First-principles data

K₂ZnP₂O₇ (space group P4₂/mnm, no. 136)
functional: r2SCAN
main Raman peak position: 1020 cm^-1
percentage share of the strongest Raman line in the spectrum's area: 29
scattering efficiency of the strongest Raman line: 28 ×10⁻⁹ per cm per sr
Raman efficiency (total): 97 ×10⁻⁹ per cm per sr
average high-frequency dielectric constant ε_∞: 2.40

ordered MgTe₀.₅S₀.₅ (space group P3m1, no. 156)
functional: r2SCAN+rVV10 and r2SCAN
main Raman peak position: 244 cm^-1
percentage share of the strongest Raman line in the spectrum's area: 64
scattering efficiency of the strongest Raman line: 200 ×10⁻⁹ per cm per sr
Raman efficiency (total): 310 ×10⁻⁹ per cm per sr
average high-frequency dielectric constant ε_∞: 4.50

ordered Mg₀.₅Zn₀.₅O (space group I4̄2d, no. 122)
functional: r2SCAN
main Raman peak position: 441 cm^-1
percentage share of the strongest Raman line in the spectrum's area: 42
scattering efficiency of the strongest Raman line: 11 ×10⁻⁹ per cm per sr
Raman efficiency (total): 27 ×10⁻⁹ per cm per sr
average high-frequency dielectric constant ε_∞: 3.43

Mg₂NiO₄ (space group Imma, no. 74)
functional: r2SCAN+U and r2SCAN
main Raman peak position: 602 cm^-1
percentage share of the strongest Raman line in the spectrum's area: 36
scattering efficiency of the strongest Raman line: 1400 ×10⁻⁹ per cm per sr
Raman efficiency (total): 3800 ×10⁻⁹ per cm per sr
average high-frequency dielectric constant ε_∞: 5.40

Ca₃In₂O₆ (space group Pmc2₁, no. 26)
functional: r2SCAN
main Raman peak position: 520 cm^-1
percentage share of the strongest Raman line in the spectrum's area: 22
scattering efficiency of the strongest Raman line: 55 ×10⁻⁹ per cm per sr
Raman efficiency (total): 250 ×10⁻⁹ per cm per sr
average high-frequency dielectric constant ε_∞: 3.90

MoO3 (space group Pc)
functional: r2SCAN+rVV10 and r2SCAN
main Raman peak position: 796 cm^-1
percentage share of the strongest Raman line in the spectrum's area: 16
scattering efficiency of the strongest Raman line: 2900 ×10⁻⁹ per cm per sr
Raman efficiency (total): 18000 ×10⁻⁹ per cm per sr
average high-frequency dielectric constant ε_∞: 5.48
experiment: MoO3 (Pnma): electronic permittivity 5.31

W₂MoSe₄S₂ (space group P3m1, no. 156)
functional: r2SCAN+rVV10 and r2SCAN
main Raman peak position: 254 cm^-1
percentage share of the strongest Raman line in the spectrum's area: 31
scattering efficiency of the strongest Raman line: 1200 ×10⁻⁹ per cm per sr
Raman efficiency (total): 3900 ×10⁻⁹ per cm per sr
average high-frequency dielectric constant ε_∞: 11.25

stephanite (Ag₅SbS₄)
functional: r2SCAN
main Raman peak position: 335 cm^-1
percentage share of the strongest Raman line in the spectrum's area: 45
scattering efficiency of the strongest Raman line: 7300 ×10⁻⁹ per cm per sr
Raman efficiency (total): 16000 ×10⁻⁹ per cm per sr
average high-frequency dielectric constant ε_∞: 8.71

LiYW₂O₈ (space group P2/c, no. 13)
functional: r2SCAN
main Raman peak position: 919 cm^-1
percentage share of the strongest Raman line in the spectrum's area: 28
scattering efficiency of the strongest Raman line: 370 ×10⁻⁹ per cm per sr
Raman efficiency (total): 1300 ×10⁻⁹ per cm per sr
average high-frequency dielectric constant ε_∞: 4.04

FeP₄ (space group C222₁, no. 20)
functional: r2SCAN
main Raman peak position: 288 cm^-1
percentage share of the strongest Raman line in the spectrum's area: 20
scattering efficiency of the strongest Raman line: 3800 ×10⁻⁹ per cm per sr
Raman efficiency (total): 19000 ×10⁻⁹ per cm per sr
average high-frequency dielectric constant ε_∞: 17.25

AgCuSc₂O₄ (space group P6̄m2, no. 187)
functional: r2SCAN
main Raman peak position: 707 cm^-1
percentage share of the strongest Raman line in the spectrum's area: 47
scattering efficiency of the strongest Raman line: 360 ×10⁻⁹ per cm per sr
Raman efficiency (total): 770 ×10⁻⁹ per cm per sr
average high-frequency dielectric constant ε_∞: 5.46

BaCu2SnS4 (space group P3121)
functional: r2SCAN
main Raman peak position: 319 cm^-1
percentage share of the strongest Raman line in the spectrum's area: 56
scattering efficiency of the strongest Raman line: 35000 ×10⁻⁹ per cm per sr
Raman efficiency (total): 63000 ×10⁻⁹ per cm per sr
average high-frequency dielectric constant ε_∞: 7.85
experiment: BaCu2SnS4 (trigonal P31): electronic permittivity 4.8 (film, spectroscopic ellipsometry)

K2AuSb (space group Cmcm)
functional: r2SCAN+rVV10 and r2SCAN
main Raman peak position: 109 cm^-1
percentage share of the strongest Raman line in the spectrum's area: 32
scattering efficiency of the strongest Raman line: 2100 ×10⁻⁹ per cm per sr
Raman efficiency (total): 6400 ×10⁻⁹ per cm per sr
average high-frequency dielectric constant ε_∞: 6.99

Sr₄PtO₆ (space group R3̄c, no. 167)
functional: r2SCAN
main Raman peak position: 564 cm^-1
percentage share of the strongest Raman line in the spectrum's area: 31
scattering efficiency of the strongest Raman line: 300 ×10⁻⁹ per cm per sr
Raman efficiency (total): 980 ×10⁻⁹ per cm per sr
average high-frequency dielectric constant ε_∞: 4.25

LaGeBO₅ (space group P3₁, no. 144)
functional: r2SCAN
main Raman peak position: 381 cm^-1
percentage share of the strongest Raman line in the spectrum's area: 11
scattering efficiency of the strongest Raman line: 34 ×10⁻⁹ per cm per sr
Raman efficiency (total): 320 ×10⁻⁹ per cm per sr
average high-frequency dielectric constant ε_∞: 3.45

NbN₂F₅ (space group Imm2, no. 44)
functional: r2SCAN+rVV10 and r2SCAN
main Raman peak position: 714 cm^-1
percentage share of the strongest Raman line in the spectrum's area: 20
scattering efficiency of the strongest Raman line: 42 ×10⁻⁹ per cm per sr
Raman efficiency (total): 210 ×10⁻⁹ per cm per sr
average high-frequency dielectric constant ε_∞: 2.08

CdCl2-type CdBr₂
functional: r2SCAN+rVV10 and r2SCAN
main Raman peak position: 149 cm^-1
percentage share of the strongest Raman line in the spectrum's area: 69
scattering efficiency of the strongest Raman line: 540 ×10⁻⁹ per cm per sr
Raman efficiency (total): 780 ×10⁻⁹ per cm per sr
average high-frequency dielectric constant ε_∞: 3.83

CdI2-type MgI2 (space group P-3m1)
functional: r2SCAN+rVV10 and r2SCAN
main Raman peak position: 112 cm^-1
percentage share of the strongest Raman line in the spectrum's area: 95
scattering efficiency of the strongest Raman line: 530 ×10⁻⁹ per cm per sr
Raman efficiency (total): 560 ×10⁻⁹ per cm per sr
average high-frequency dielectric constant ε_∞: 3.97

Na₃MoO₃F₃ (space group R3, no. 146)
functional: r2SCAN
main Raman peak position: 919 cm^-1
percentage share of the strongest Raman line in the spectrum's area: 34
scattering efficiency of the strongest Raman line: 60 ×10⁻⁹ per cm per sr
Raman efficiency (total): 180 ×10⁻⁹ per cm per sr
average high-frequency dielectric constant ε_∞: 2.44

LaMoO₄Br (space group Pc, no. 7)
functional: r2SCAN
main Raman peak position: 903 cm^-1
percentage share of the strongest Raman line in the spectrum's area: 30
scattering efficiency of the strongest Raman line: 510 ×10⁻⁹ per cm per sr
Raman efficiency (total): 1700 ×10⁻⁹ per cm per sr
average high-frequency dielectric constant ε_∞: 4.38

Rb₂TiF₆ (space group P6₃mc, no. 186)
functional: r2SCAN
main Raman peak position: 597 cm^-1
percentage share of the strongest Raman line in the spectrum's area: 40
scattering efficiency of the strongest Raman line: 46 ×10⁻⁹ per cm per sr
Raman efficiency (total): 110 ×10⁻⁹ per cm per sr
average high-frequency dielectric constant ε_∞: 2.20

La₂O₂(CO₃) (space group C2/c, no. 15)
functional: r2SCAN
main Raman peak position: 345 cm^-1
percentage share of the strongest Raman line in the spectrum's area: 18
scattering efficiency of the strongest Raman line: 89 ×10⁻⁹ per cm per sr
Raman efficiency (total): 510 ×10⁻⁹ per cm per sr
average high-frequency dielectric constant ε_∞: 3.62

AgIn₅Se₈ (space group P4̄2m, no. 111)
functional: r2SCAN+rVV10 and r2SCAN
main Raman peak position: 155 cm^-1
percentage share of the strongest Raman line in the spectrum's area: 25
scattering efficiency of the strongest Raman line: 4800 ×10⁻⁹ per cm per sr
Raman efficiency (total): 19000 ×10⁻⁹ per cm per sr
average high-frequency dielectric constant ε_∞: 7.34

ordered Hf₀.₂₅Ti₀.₇₅O₂ (space group P1̄, no. 2)
functional: r2SCAN
main Raman peak position: 169 cm^-1
percentage share of the strongest Raman line in the spectrum's area: 14
scattering efficiency of the strongest Raman line: 620 ×10⁻⁹ per cm per sr
Raman efficiency (total): 4300 ×10⁻⁹ per cm per sr
average high-frequency dielectric constant ε_∞: 6.22